DFT results

Within PET-OMat-S (machine-learned potential), In3AsSb2 (Imm2) (under an applied pressure of 1 GPa) is found to have a volume of 33.3 Å³ per atom.
When WN (P-6m2) at ambient pressure is measured, the volume is 10.23 Å³/atom (diffraction). δ-tungsten mononitride (P-6m2) (under an applied pressure of 8 GPa) was studied in GGA-PBE, where its volume equals 10.1 Å³ per atom.
AlSc2N3 (C2/m) (C2/m order with 50% unlike pairs) was studied in DFT-LDA, where its volume equals 10.1 Å³ per atom.
Within GFN1-xTB (tight binding), SnSi4 (R3m) is found to have a volume of 23.7 Å³ per atom.